First-principles data

In3AlSb2As2 (Pmm2)
functional: DFT-PBEsol
bulk modulus K: 51 GPa

cubic VCr<sub>3</sub>Ru<sub>4</sub> (Im-3m, cubic)
functional: DFT-PBEsol
Poisson's ratio (Voigt–Reuss–Hill average): 0.361
longitudinal wave velocity of the polycrystalline aggregate: 6.106 km/s
shear sound speed (polycrystalline): 2.844 km/s
Debye temperature from elastic constants: 406.9 K

rhombohedral Sr<sub>3</sub>LaY<sub>3</sub>O<sub>9</sub> (R3, rhombohedral), using the Ba<sub>3</sub>LaY<sub>3</sub>O<sub>9</sub> cell parameters
functional: r2SCAN+D3(BJ)-ATM
calculated minimum direct band gap: 3.852 eV

4H-Ge (P63/mmc), started as P63/mmc
functional: r2SCAN+D3(BJ)
energy relative to the diamond cubic phase: 11.72 meV atom⁻¹

orthorhombic ScPd<sub>2</sub> (Fddd, orthorhombic)
functional: PET-OMat-S (machine-learned potential)
arithmetic mean of the Voigt and Reuss shear moduli: 21.47 GPa
isotropic Young's modulus in the Voigt–Reuss–Hill (VRH) scheme: 60.99 GPa
Poisson's ratio (Voigt–Reuss–Hill average): 0.420
longitudinal wave velocity of the polycrystalline aggregate: 4.306 km/s
shear sound speed (polycrystalline): 1.597 km/s
Debye temperature from elastic constants: 210.1 K

monoclinic Ba<sub>3</sub>CuAg<sub>2</sub>O<sub>6</sub> (C2/m, monoclinic)
functional: DFT-HSE06
V/N: 16.2 Å3/atom

orthorhombic LaAg<sub>4</sub>In (Cmmm, orthorhombic)
functional: DFT-PBEsol
frequency of the lowest Γ-point optical mode (negative values denote imaginary frequencies): 35.79 cm⁻¹
electron-phonon interaction constant lambda: 0.375
electron mean free path λ (300 K): 7.205 nm

roquesite (copper indium disulfide), +2% (001) biaxial strain
functional: SOGGA
V/N: 20.8 Å3/atom
lab value: unstrained CuInS2 (I-42d): volume 21.04 Å³/atom (diffraction)

ScInSnAl (Pmmm)
functional: RPA@r2SCAN
ΔH<sub>f</sub>: -0.30 eV per atom

monoclinic ordered Rb<sub>0.5</sub>K<sub>0.5</sub>SbS<sub>2</sub> (C2, monoclinic)
functional: DFT-HSE06
minimum first-shell distance around Rb: 3.340 Å
maximum distance from Rb to its first-shell neighbors: 3.353 Å

tetragonal Ti<sub>2</sub>PtIrCu<sub>2</sub>Al<sub>2</sub> (P-4m2, tetragonal)
functional: DFT-r2SCAN
mass density: 9.779 g/cm3
average nearest-neighbor distance ⟨d<sub>NN</sub>⟩: 2.627 Å
lattice parameter along the a axis: 4.306 Å
c lattice constant: 6.082 Å
average distance from the Ir site to its 8 nearest neighbors: 2.624 Å

tetragonal NbRuNiAl (I-4m2, tetragonal), at a pressure of 6 GPa
functional: PET-OMat-S (machine-learned potential)
frequency of the lowest Γ-point optical mode (negative values denote imaginary frequencies): 162.9 cm⁻¹

MgSnO3 (P21/m)
functional: optB88-vdW
frequency of the lowest Γ-point optical mode (negative values denote imaginary frequencies): 85.25 cm⁻¹

monoclinic BiSbSTe<sub>2</sub> (P2/m, monoclinic)
functional: SCAN+rVV10
calculated energy gap: 0.19 eV

trigonal ordered Ge<sub>0.2</sub>Si<sub>0.8</sub>C (P3m1, trigonal)
functional: DFT-r2SCAN
mass density: 3.823 g/cm3
average nearest-neighbor distance ⟨d<sub>NN</sub>⟩: 1.894 Å
lattice parameter along the a axis: 3.107 Å
c lattice constant: 12.73 Å
average distance from the Ge site to its 4 nearest neighbors: 1.943 Å

zinc-blende mercury(II) telluride, +1.5% biaxial (110) strain at constant perpendicular cell length
functional: DFT-r2SCAN
average nearest-neighbor distance ⟨d<sub>NN</sub>⟩: 2.873 Å
minimum first-shell distance around Hg: 2.873 Å
maximum distance from Hg to its first-shell neighbors: 2.878 Å

PtTiCuAl3 (Pmm2)
functional: vdW-DF-cx
ΔH<sub>f</sub>: -0.44 eV per atom

monoclinic Ca<sub>5</sub>NbO<sub>6</sub> (C2/m, monoclinic)
functional: PET-OMat-S (machine-learned potential)
remark: without LO-TO splitting
top zone-centre optical mode: 429 cm⁻¹

orthorhombic Pd<sub>5</sub>PtGe<sub>3</sub> (Amm2, orthorhombic)
functional: PET-OMat-S (machine-learned potential)
ΔH<sub>f</sub>: -0.52 eV per atom

tetragonal HfZrZnIn (I4/mmm, tetragonal)
functional: OFR2
V/N: 19.3 Å3/atom

CsBi2F7 (Cmmm)
functional: DFT-PBEsol
ΔH<sub>f</sub>: -2.53 eV per atom

monoclinic Ca<sub>2</sub>AuGa<sub>3</sub> (Cm, monoclinic), -1.6% uniaxial strain parallel to [001]
functional: MACE-MPA-0 (machine-learned potential)
frequency of the lowest Γ-point optical mode (negative values denote imaginary frequencies): 58.15 cm⁻¹

tetragonal V<sub>2</sub>Cu<sub>3</sub> (I4/mmm, tetragonal)
functional: DFT-r2SCAN
ΔH<sub>f</sub>: 0.10 eV per atom

orthorhombic ordered Sn<sub>0.25</sub>Si<sub>0.75</sub> (Pmmn, orthorhombic), -2.25% (010) biaxial strain
functional: evGW0@r2SCAN
remark: doubtful
calculated energy gap: 0.60 eV

NaInS2 (P-3m1)
functional: DFT-PBEsol
calculated energy gap: 1.91 eV
lab value: NaInS2 (R-3m): band gap 2.3 eV

orthorhombic Ta<sub>2</sub>Al<sub>3</sub> (Fdd2, orthorhombic)
functional: DFT-r2SCAN
electron-phonon interaction constant lambda: 0.959
electron mean free path λ (300 K): 2.015 nm

rhombohedral BaBi<sub>2</sub>S<sub>4</sub> (R-3m, rhombohedral)
functional: DFT (LDA)
ΔH<sub>f</sub>: -0.92 eV per atom

trigonal NbVN (P31m, trigonal)
functional: DFT-PBEsol
frequency of the lowest Γ-point optical mode (negative values denote imaginary frequencies): 173.8 cm⁻¹
e-ph resistivity at 300 K (I ∥ ab): 34.98 μΩ-cm
phonon-limited resistivity along the c axis at 300 K: 27.85 μΩ-cm
electron-phonon interaction constant lambda: 0.361
electron mean free path λ (300 K): 4.846 nm

Si3GeSn2 (I-4m2), +1% biaxial strain in the (001) plane
functional: DFT-r2SCAN
lattice parameter along the a axis: 4.184 Å
c lattice constant: 17.46 Å
mass density: 4.285 g/cm3
average nearest-neighbor distance ⟨d<sub>NN</sub>⟩: 2.529 Å
minimum first-shell distance around Sn: 2.586 Å
maximum distance from Sn to its first-shell neighbors: 2.589 Å

SrMg2Sn2 (I4/mmm), -1.2% uniaxial strain along [110]
functional: r2SCAN-L
calculated energy gap: 0.00 eV

rhombohedral Pb<sub>4</sub>SnSe<sub>2</sub>Te<sub>3</sub> (R3m, rhombohedral), -1.5% (0001) biaxial strain
functional: DFT-PBEsol
remark: without LO-TO splitting
top zone-centre optical mode: 143 cm⁻¹

CoGa2 (P4/mmm)
functional: DFT-PBEsol
calculated energy gap: 0.00 eV